{"compound": "intermetallic SrZn5", "space_group": "P6/mmm", "method": "hybrid DFT (HSE06)", "softest optical mode frequency at q = 0 (negative if unstable) [cm-1]": 54.60}
{"compound": "mercury zinc tin telluride HgZn2Sn2Te5", "space_group": "Imm2", "method": "v2-sregTM", "remark": "doubtful", "near-Fermi-level density of states (DOS, window half-width ≈ 0.2 eV) [states/eV per atom]": 0.267}
{"compound": "rubidium silver sulfide RbAgS", "space_group": "P-6m2", "method": "B3PW91", "theoretical electronic band gap [eV]": 1.57}
{"compound": "cadmium zinc oxide Cd3ZnO4", "space_group": "P-43m", "system": "-1% biaxial strain in the (110) plane", "method": "MACE-MPA-0+D3(BJ) (machine-learned potential)", "softest optical mode frequency at q = 0 (negative if unstable) [cm-1]": 66.27}
{"compound": "In3SbSe2", "space_group": "Immm", "system": "at 0.5 GPa", "method": "SG4", "atomic volume [Å³ per atom]": 25.0}
{"compound": "intermetallic TiAgZnAl", "space_group": "Pmmm", "method": "DFT (LDA)", "softest optical mode frequency at q = 0 (negative if unstable) [cm-1]": 120.0}
{"compound": "HgZnSi2Bi4", "space_group": "I-4", "method": "r²SCAN+SOC", "remark": "doubtful: it includes the strain energy of another functional's geometry", "formation energy per atom [eV atom⁻¹]": 0.26}
{"compound": "wolframite-type magnesium molybdate", "method": "MACE-MPA-0 (machine-learned potential)", "atomic volume [Å³ per atom]": 11.4, "measured": "MgMoO4 (C2/m): volume = 13.23 Å³/atom (293 K, diffraction)"}
{"compound": "Hf2SnTiO8", "space_group": "Cmm2", "method": "DFT (r2SCAN)", "ρ [g cm⁻³]": 7.573, "nearest-neighbor distance averaged over all atoms [Å]": 2.014, "lattice parameter a [Å]": 6.726, "lattice constant b [Å]": 6.744, "c lattice constant [Å]": 6.299, "mean Sn-site bond distance (CN = 6) [Å]": 2.067}
{"compound": "BaSeSO6", "space_group": "R3", "system": "+1.6% biaxial strain in the (0001) plane", "method": "r²SCAN+D3(BJ)", "strain energy per atom [meV atom⁻¹]": 1.759, "direction-averaged in-plane stress σip (positive for tension) [GPa]": 0.844}
{"compound": "BClBrI", "space_group": "P21/m", "system": "at 1 GPa", "method": "rVV10", "atomic volume [Å³ per atom]": 28.7}
{"compound": "intermetallic Ta4Rh3", "space_group": "P6/mmm", "method": "PET-OMat-S (machine-learned potential)", "softest optical mode frequency at q = 0 (negative if unstable) [cm-1]": 50.64}
{"compound": "Ba2CuAu", "space_group": "P63/mmc", "system": "+1.5% uniaxial strain along [1-100]", "method": "DFT (r2SCAN)", "average strain perpendicular to the loading direction [%]": -0.446}
{"compound": "gallium orthotantalate", "space_group": "Cmmm", "system": "+2% uniaxial strain along [010]", "method": "DFT (LDA)", "theoretical electronic band gap [eV]": 2.02, "measured": "unstrained GaTaO4 (P2/c): band gap = 4.61 eV (powder, diffuse reflectance)"}
{"compound": "lead silicide Pb5Si3", "space_group": "P-43m", "method": "hybrid DFT (HSE06)", "remark": "doubtful: it includes the strain energy of another functional's geometry", "formation energy per atom [eV atom⁻¹]": 0.44}
{"compound": "intermetallic TaRu4Al3", "space_group": "P4/mmm", "method": "PET-OMat-S (machine-learned potential)", "B0 [GPa]": 216}
{"compound": "calcium cobalt silicide CaCo2Si2", "space_group": "I4/mmm", "method": "DFT-PBEsol", "near-Fermi-level density of states (DOS, window half-width ≈ 0.2 eV) [states/eV per atom]": 0.421}
{"compound": "Fe3Ag3O4", "space_group": "R-3m", "method": "DFT (LDA)", "remark": "not the ground state", "net spin moment [μ_B/atom]": 1.09}
{"compound": "wakefieldite (yttrium vanadate)", "system": "at 1.5 GPa", "method": "DD-r²SCANH", "theoretical electronic band gap [eV]": 5.34, "measured": "YVO4 (I41/amd) at ambient pressure: optical gap = 4.0 eV (approximate absorption edge)"}
{"compound": "intermetallic HfPt3", "space_group": "Pm-3m", "system": "on the lattice of VPt3", "method": "hybrid DFT (HSE06)", "theoretical electronic band gap [eV]": 0.00}
{"compound": "AlGa3N2P2", "space_group": "P3m1", "method": "hybrid DFT (HSE06)", "B0 [GPa]": 118}
{"compound": "Li4SSe", "space_group": "R-3m", "method": "PET-OMAD-S+D3(BJ) (machine-learned potential)", "isotropic shear modulus μ (Hill approximation) [GPa]": 31.18, "Young's modulus (Voigt–Reuss–Hill average) [GPa]": 74.63, "c11 [GPa]": 83.37, "c12 [GPa]": 20.24, "c13 [GPa]": 19.11, "c33 [GPa]": 85.81}
{"compound": "rubidium hexachlorozirconate", "space_group": "R-3", "method": "hybrid DFT (HSE06)", "atomic volume [Å³ per atom]": 30.8, "measured": "Rb2ZrCl6 (Fm-3m): volume = 29.29 Å³/atom (diffraction)"}
{"compound": "K2CoF2Br2", "space_group": "C2/m", "system": "-1% biaxial strain in the (001) plane", "method": "DFT (r2SCAN)", "remark": "doubtful: the cells may be in different spin or electronic states, so their differences needn't come from the stated change; without LO-TO splitting", "highest optical phonon frequency at Γ [cm-1]": 482}